{"compound": "IrNiSi4", "space_group": "R-3m", "system": "Ge substituting for Si (4-fold site), 1 in 16", "method": "LDA", "remark": "doubtful: it includes the strain energy of another functional's geometry", "substitution energy E_sub [eV]": 0.68}
{"compound": "Pb3O4", "space_group": "Pbam", "measured": "Pb3O4 (P42/mbc): volume = 18.20 Å³/atom (293 K, diffraction)", "method": "GGA-PBEsol", "mean atomic volume [Å³ per atom]": 16.5}
{"compound": "Ta₃Nb₅N₈", "space_group": "P6̄m2", "system": "Mo_Ta (site 1 of 2), 16.7% Mo substitution", "method": "r²SCAN", "unit-cell parameter a [Å]": 2.960, "c [Å]": 22.36, "average bond length at the dopant site (6 nearest neighbors) [Å]": 2.187, "relative change in volume per atom [%]": -0.297}
{"compound": "Ta2NbW3", "space_group": "Cmmm", "method": "MACE-MPA-0 (machine-learned potential)", "remark": "without LO-TO splitting", "ω_max(Γ) [1/cm]": 226}
{"compound": "CdZnO₂ (010) surface", "space_group": "Pna2₁", "system": "10.3 Å slab", "method": "r²SCAN", "electron affinity χ [eV]": 4.96}
{"compound": "Ta₂W₂Se₇Te", "space_group": "Pm", "system": "V_W× (next to 4 Se and 2 Te), simulation box of 24 atoms", "method": "OFR2", "D(E) averaged from about 0.4 eV below to about 0.4 eV above E_F [states/eV per atom]": 0.390}
{"compound": "Cr₈Ru", "space_group": "I4/mmm", "method": "MACE-MPA-0 (machine-learned potential)", "B_0 [GPa]": 199}
{"compound": "Pd₄NiCu₃", "space_group": "P4/mmm", "system": "Cu_Pd×, simulation box of 32 atoms", "method": "GGA-PBEsol", "D(E) averaged from about 0.4 eV below to about 0.4 eV above E_F [states/eV per atom]": 0.950, "spin polarisation in the vicinity of the Fermi level [%]": -33.53, "net μ_spin per cell [μB]": 5.175, "maximum spin magnetic moment on a single atom [μB]": 0.848}
{"compound": "Ti₂TaFe (110) surface", "space_group": "P4/mmm", "system": "6.3 Å slab", "method": "r²SCAN+rVV10", "E_surf [J/m²]": 2.63}
{"compound": "Zr₂TiS₆", "system": "V_S× (next to 1 Ti and 2 Zr) in a sheet, simulation box of 27 atoms", "method": "HISS", "remark": "doubtful", "ionization potential (IP) [eV]": 6.35}
{"compound": "LaHBr2", "space_group": "P63/mmc", "system": "sheet, 3 layers", "method": "vdW-DF2", "cleavage energy [J/m²]": 0.25}
{"compound": "chalcopyrite silver indium sulfide", "system": "Mo_Ag, substituted fraction x = 1/8", "measured": "undoped AgInS2 (chalcopyrite, I-42d): band gap = 1.9 eV", "method": "r²SCAN", "computed widest gap in the density of states around E_F [eV]": 0.604, "computed HOMO-LUMO gap [eV]": 0.000}
{"compound": "Zr3Pt3ZnAl2", "system": "(010) film, about 12 Å thick ({10-10} on the underlying hexagonal axes), with Ni for the outermost Pt", "method": "HSE", "computed band gap E_g [eV]": 0.00}
{"compound": "copper(II) sulfate (CuSO₄)", "system": "V_Cu× in a sheet, simulation box of 24 atoms", "method": "HSE", "ionization potential (IP) [eV]": 9.34}
{"compound": "BiSb2GaTe6", "space_group": "Cm", "system": "sheet, 2 layers", "method": "HSE03", "computed minimum direct band gap [eV]": 0.702}
{"compound": "VW (101) surface", "space_group": "P4/nmm", "system": "8.2 Å slab", "method": "r²SCAN", "D(E) averaged from about 0.2 eV below to about 0.2 eV above E_F [states/eV per atom]": 0.742}
{"compound": "KNi₂TeSe", "space_group": "Cmcm", "method": "r²SCAN", "computed band gap E_g [eV]": 0.00}
{"compound": "Ba₂AuInO₄", "space_group": "P4/mmm", "system": "Hg_Au, substituted fraction x = 1/4", "method": "optB86b-vdW", "net μ_spin per cell [μB]": 0.926, "maximum spin magnetic moment on a single atom [μB]": 0.176}
{"compound": "MgTi₂O₄", "space_group": "R3m", "system": "Se_O (site 4 of 4), substituted fraction x = 1/16", "method": "r²SCAN", "D(E) averaged from about 0.4 eV below to about 0.4 eV above E_F [states/eV per atom]": 0.441}
{"compound": "Ti₆GaSi", "space_group": "P6̄m2", "system": "V_Ti× (site 1 of 2), simulation box of 24 atoms", "method": "HSE12s+SOC", "D(E) averaged from about 0.4 eV below to about 0.4 eV above E_F [states/eV per atom]": 0.673}
{"compound": "BaSn₂Te₃ (110) surface", "space_group": "Pmc2₁", "system": "8.2 Å slab", "method": "LDA", "electron affinity χ [eV]": 3.36}
{"compound": "Hf₆TiC₄N₃", "space_group": "R3m", "method": "GGA-PBEsol", "D(E) averaged from about 0.4 eV below to about 0.4 eV above E_F [states/eV per atom]": 0.223}
{"compound": "CdO", "space_group": "Pm-3n", "measured": "CdO (Fm-3m): optical gap = 2.5 eV", "method": "N12", "computed band gap E_g [eV]": 0.58}
{"compound": "MgAu₄CuAl₂", "space_group": "R3̄m", "method": "PET-OMAD-S (machine-learned potential)", "remark": "without LO-TO splitting", "ω_max(Γ) [1/cm]": 279}